Computed values

- orthorhombic Ni2MoGe2Si4 (C222), cell parameters taken from Ti2MoGe2Si4: r²SCAN N(E) within ~0.2 eV of EF 0.562 states/eV per atom
- YPt4Ag (F-43m): HISS N(E) within ~0.2 eV of EF 0.450 states/eV per atom
- Pt4PdNi5 (P4/mmm): PBEsol compression modulus 243 GPa
- orthorhombic Fe7Co (Pmmm): PET-OMat-S (machine-learned potential) Voigt–Reuss–Hill shear modulus 85.51 GPa, E_VRH 213.3 GPa, Hill-averaged Poisson ratio 0.247, polycrystalline P-wave velocity 5.596 km/s, transverse sound velocity vt of the polycrystalline aggregate 3.242 km/s, Debye temperature from elastic constants 474.9 K
- rhombohedral Sr8SnPbO12 (R-3), +2% [11-20] uniaxial strain: SCAN+rVV10 strong-absorption edge at α = 10 × 10⁴ cm⁻¹ 3.425 eV, optical reflectivity at a wavelength of 589 nm 12.03 %, index of refraction at 589 nm 2.062, k (589 nm) 0.000, index of refraction at 193 nm 1.965, k (193 nm) 0.909
- double perovskite Ba2MnMoO6: MS2 magnetic moment per atom 0.5 Bohr magnetons per atom
- monoclinic V3SnO8 (P2): PBEsol magnetic moment per atom 0.2 Bohr magnetons per atom
- B2 AgCd, under biaxial strain of +2.25% in the (001) plane: PET-OMat-S (machine-learned potential) V/N 20 Å³/atom; vs experiment: unstrained AgCd (Pm-3m): volume 18.46 Å³/atom (diffraction)
- fluorite CaF2, +1% [111] uniaxial strain: HSE06 cell length a 5.474 angstrom, D_calc 3.161 g/cm³, average nearest-neighbor distance 2.365 angstrom, minimum first-shell coordination distance d_min of Ca 2.365 angstrom, longest Ca bond length in the first coordination shell 2.387 angstrom, ⟨ε⊥⟩ -0.322 %; vs experiment: unstrained CaF2 (Fm-3m): a = 5.45 Å; unstrained CaF2 (cubic, Fm-3m): density 3.18 g/cm³ (293 K)
- bcc Tl: r²SCAN single-crystal elastic constant C44 9.31 GPa, Hill-averaged Poisson ratio 0.407; vs experiment: C44 12 GPa (at 523 K, by inelastic neutron scattering); Tl (hcp, P63/mmc): Poisson's ratio 0.454
- Cs2InI5 (P4/mmm): PET-OMat-S (machine-learned potential) compression modulus 7 GPa
- tetragonal Pb4GeS5 (I4), under biaxial strain of -2.4% in the (001) plane: HSE06 theoretical lowest direct bandgap 1.001 eV, median of the energy distribution of optical transitions 3.413 eV
- rhombohedral MgRhZn2O6 (R3), 5 GPa: PBEsol V/N 10 Å³/atom
- monoclinic Ni3AgSn2Bi (Cm): MACE-MPA-0 (machine-learned potential) compression modulus 86 GPa
- trigonal Sn5SiGe6 (P3m1), under biaxial strain of -1% in the (0001) plane: LDA N(E) within ~0.4 eV of EF 0.079 states/eV per atom
- Cd2PtO4 (Cmmm): WC (remark: doubtful) harmonic average of the effective mass of holes over crystal directions 0.963 m_e
- rhombohedral YZr2Rh4Zn (R-3m), cell parameters taken from ScZr2Rh4Zn: PBEsol N(E) within ~0.2 eV of EF 0.690 states/eV per atom
- cubic Nb2MoIr (Fm-3m): r²SCAN lowest zone-centre optic mode frequency (negative when imaginary) 140.2 cm-1
- hexagonal LuIrAl (P-62m): r²SCAN N(E) within ~0.2 eV of EF 0.560 states/eV per atom, Voigt–Reuss–Hill shear modulus 41.92 GPa, E_VRH 114.3 GPa, single-crystal elastic constant C11 184.2 GPa, single-crystal elastic constant C12 106.0 GPa, single-crystal elastic constant C13 122.5 GPa
- orthorhombic ThSeF2 (Pmmn): mTASK (remark: doubtful) CBM effective mass 3.65 m_e
- Hf2InP (P63/mmc): HSE06 theoretical band-gap energy 0.0 eV
- orthorhombic HgMg2Te3 (Imm2): r²SCAN CBM effective mass 0.16 m_e
- cubic Cd3SbBr3 (Pm-3m): PET-OMat-S (machine-learned potential) polycrystalline P-wave velocity 3.195 km/s, transverse sound velocity vt of the polycrystalline aggregate 1.717 km/s, Debye temperature from elastic constants 184.0 K
- monoclinic In2Ga2GeO8 (C2/m), under biaxial strain of -1% in the (001) plane: revTPSS theoretical band-gap energy 1.8 eV
- orthorhombic MoPd3Rh5 (Imm2): AM05 theoretical band-gap energy 0.0 eV
- half-Heusler TiNiSn: r²SCAN V/N 17 Å³/atom; vs experiment: volume 17.47 Å³/atom (diffraction)
- monoclinic Sr2AuSbO6 (C2/m), cell parameters taken from Sr2AuBiO6: r²SCAN harmonic average of the effective mass of holes over crystal directions 3.273 m_e, Voigt–Reuss–Hill shear modulus 39.18 GPa, E_VRH 102.7 GPa, Hill-averaged Poisson ratio 0.311, polycrystalline P-wave velocity 4.708 km/s
- trigonal Cu5Co7 (P3m1), cell parameters taken from Rh5Co7: PBEsol average nearest-neighbor distance 2.513 angstrom, ⟨dNN⟩ (Cu site, 12-fold coordination) 2.588 angstrom
- tetragonal Zr4Pd4In2BiSb (I-4), under biaxial strain of +1.5% in the (001) plane, other dimensions fixed: PET-OMAD-S (machine-learned potential) strain energy 7.495 meV per atom, average in-plane normal stress (+ tensile, − compressive) 3.632 GPa
- Sr4TaNbN2O6 (Amm2): HSE06 enthalpy of formation -2.6 eV/atom
- monoclinic MgSbTe2Br (C2/m): r²SCAN V/N 32 Å³/atom
- monoclinic Sr2W3O8 (C2/m): SCAN+rVV10 (remark: doubtful: it includes the strain energy of another functional's geometry) enthalpy of formation -2.4 eV/atom